Calculated properties

r2SCAN gives zirconia (space group C2/m, no. 12) a cell volume per atom of 14.9 A^3/atom. When ZrO2 (P21/c) is measured, the volume is 11.70 Å³/atom (diffraction).